| Crystal | Symmetry | Case | experiment | Functional | Remark | Result |
|---|---|---|---|---|---|---|
| WCoGe | P3$_1$12, #151 | - | - | DFT (LDA) | - | ρ 13.42 g/cm³; average nearest-neighbor distance ⟨d$_{NN}$⟩ 2.494 Å; cell length a 4.644 Å; unit-cell edge length c 6.267 Å; average distance from the Ge site to its 12 nearest neighbors 2.664 Å |
| TlGaBi$_2$ | P4/mmm, #123 | +1.6% axial strain along [100] at fixed cross-section | - | DFT (PBEsol) | - | calculated E$_g$ 0.0 eV |
| Zr$_3$MoN$_4$ | Cmmm, #65 | +0.75% uniaxial deformation along [010] | - | DFT (PBEsol) | - | cell volume per atom 11 Å^3/atom |
| WMo$_3$S$_6$Se$_2$ | Pmm2, #25 | - | - | GFN1-xTB (tight binding) | doubtful: it relaxed to a cell whose proportions differ from the given one's by over 8% | CBM effective mass 0.78 mₑ |
| rock-salt InN | Fm$\bar{3}$m, #225 | - | InN (P63mc): density 6.88 g/cm³ | DFT (PBEsol) | - | ρ 8.489 g/cm³; average nearest-neighbor distance ⟨d$_{NN}$⟩ 2.327 Å; cell length a 4.654 Å; average distance from the In site to its 6 nearest neighbors 2.327 Å |
| LaBiScAlO$_6$ | P4/n, #85 | - | - | DFT (PBEsol) | doubtful | hole effective mass m$_h$* harmonically averaged over directions 1.206 mₑ |
| NaNbCl$_6$ | - | sheet, in-plane ε$_{xx}$ = ε$_{yy}$ = -3% | - | DFT (PBE) | - | calculated E$_g$ 2.3 eV |
| ordered In$_{0.2}$Ga$_{0.8}$P | Imm2, #44 | +1.5% uniaxial deformation along [100] | - | GFN1-xTB (tight binding) | - | cell volume per atom 23 Å^3/atom |
| ordered Sn$_{0.5}$Ge$_{0.5}$Pb$_3$ | P$\bar{4}$2m, #111 | (001) plane strained biaxially by +1.5% | - | DFT (LDA) | - | average DOS within approximately ±0.2 eV of the Fermi level 0.265 states/eV per atom |
| MnPtGe | P42/mmc | - | - | revTPSS | doubtful: it includes the strain energy of another functional's geometry | formation energy per atom -0.2 eV atom⁻¹ |
| Pb$_3$Ti$_2$SnO$_9$ | P4/mmm, #123 | at 6 GPa | - | DFT (PBEsol) | - | CBM effective mass 0.67 mₑ |
| NbN | P$\bar{6}$2m, #189 | - | NbN (Fm-3m): volume 10.50 Å³/atom (diffraction) | DFT (PBEsol) | - | cell volume per atom 11 Å^3/atom |